{"compound": "orthorhombic TaZrN2", "space_group": "Pmc2_1", "method": "PET-OMAD-S (machine-learned potential)", "volume [Å³ per atom]": 14}
{"compound": "tetragonal BaSrSbF", "space_group": "P4/nmm", "method": "r²SCAN", "volume [Å³ per atom]": 32}
{"compound": "orthorhombic F", "space_group": "Cmce", "system": "external pressure of 1 GPa", "method": "PBEsol+D3(BJ)", "lowest optical phonon at the zone centre (negative if imaginary) [cm⁻¹]": 59.89}
{"compound": "trigonal In2GaAlP4", "space_group": "P3m1", "system": "external pressure of 8 GPa", "method": "GAM", "volume [Å³ per atom]": 21}
{"compound": "rhombohedral Pb4SSe2Te", "space_group": "R3m", "method": "AM05", "theoretical band gap [eV]": 0.7}
{"compound": "GaAl2N3", "space_group": "Immm", "system": "-0.8% uniaxial strain along [010]", "method": "PET-MAD-S 1.6 (machine-learned potential)", "volume [Å³ per atom]": 9}
{"compound": "tetragonal Mg2Zr3Cu", "space_group": "P4/mmm", "method": "HSE06", "density of states within about 0.2 eV of the Fermi level [states/eV per atom]": 0.896}
{"compound": "orthorhombic BaSi2", "space_group": "Pnma", "method": "PET-OMat-S+D3(BJ) (machine-learned potential)", "volume [Å³ per atom]": 28, "expt.": "volume = 29.03 Å³/atom (diffraction)"}
{"compound": "trigonal V2Fe", "space_group": "P-3m1", "method": "PBEsol", "density of states within about 0.2 eV of the Fermi level [states/eV per atom]": 0.593, "shear modulus (Hill average) [GPa]": 103.7, "Young's modulus (Hill average) [GPa]": 272.2, "elastic constant C11 [GPa]": 373.6, "elastic constant C12 [GPa]": 164.0, "elastic constant C13 [GPa]": 190.0}
{"compound": "cubic CuCoZnGa", "space_group": "F-43m", "method": "AM05", "volume [Å³ per atom]": 12}
{"compound": "monoclinic RuGe2", "space_group": "C2/m", "system": "ε_[100] = -0.5%, uniaxial", "method": "HSE06", "remark": "doubtful", "theoretical band gap [eV]": 0.2}
{"compound": "monoclinic WMoSi2", "space_group": "P2_1/m", "method": "HSE06", "density of states within about 0.2 eV of the Fermi level [states/eV per atom]": 0.048}
{"compound": "tetragonal Ca10CuAg", "space_group": "I4/mmm", "method": "HSE06", "density of states within about 0.4 eV of the Fermi level [states/eV per atom]": 0.818, "highest zone-centre vibration of the computed cell [cm⁻¹]": 172.8, "energy of mixing from Ca5Ag and Ca5Cu in the P4/mmm structure [meV/atom]": 1.364}
{"compound": "hexagonal Ca2NI", "space_group": "P6_3/mmc", "system": "(10-10) in-plane biaxial strain of +3%, no out-of-plane cell relaxation", "method": "PBEsol", "lowest optical phonon at the zone centre (negative if imaginary) [cm⁻¹]": 44.28, "mean electronic relative permittivity": 5.714, "long-wavelength refractive index (mean over directions)": 2.390}
{"compound": "monoclinic Au2HgSiS3Se", "space_group": "Cm", "method": "PBEsol+D3", "volume [Å³ per atom]": 21}
{"compound": "rhombohedral K3RbMgAs2", "space_group": "R3m", "method": "PBEsol0", "theoretical smallest direct gap [eV]": 1.669}
{"compound": "orthorhombic ScHf3N4", "space_group": "Cmmm", "system": "with the lattice vectors of ScTi3N4", "method": "r²SCAN", "density of states within about 0.2 eV of the Fermi level [states/eV per atom]": 0.225}
{"compound": "rhombohedral V2AuC", "space_group": "R-3m", "method": "HSE06", "density of states within about 0.2 eV of the Fermi level [states/eV per atom]": 0.464, "mean Fermi velocity [10⁵ m/s]": 4.270}
{"compound": "Ce2TeH4", "space_group": "R-3m", "method": "HSE06", "remark": "doubtful: the reference from which the result counts may be unsound", "energy of formation [eV per atom]": -1.2}
{"compound": "orthorhombic InAl4Sb5", "space_group": "Imm2", "method": "vdW-DF3-opt1", "theoretical smallest direct gap [eV]": 0.858}
{"compound": "NbIrCu4", "space_group": "F-43m", "method": "PBEsol", "remark": "doubtful: the average over energy may be far from the value at the Fermi level itself, and can even change the other way", "density of states within about 0.2 eV of the Fermi level [states/eV per atom]": 0.237}
{"compound": "monoclinic SnGeSeTe", "space_group": "P2_1/m", "method": "r2SCAN+rVV10", "theoretical smallest direct gap [eV]": 0.641}
{"compound": "tetragonal MgTl2SiTe4", "space_group": "I-42m", "method": "AM05", "elastic constant C13 [GPa]": 13.68, "elastic constant C33 [GPa]": 53.87, "elastic constant C44 [GPa]": 11.10, "Poisson's ratio (Hill average)": 0.288, "longitudinal speed of sound in a polycrystal [km/s]": 2.373, "transverse speed of sound in a polycrystal [km/s]": 1.295}
{"compound": "trigonal Ti3MoAl2", "space_group": "P-3m1", "method": "PBEsol", "elastic constant C33 [GPa]": 275.5, "elastic constant C44 [GPa]": 67.03, "Drude plasma energy (mean over directions) [eV]": 1.593, "Drude plasma energy (in the basal plane) [eV]": 1.633, "Drude plasma energy (along c) [eV]": 1.511, "resistivity times mean free path, ρλ (mean over directions) [10⁻¹⁶ Ω m²]": 40.40}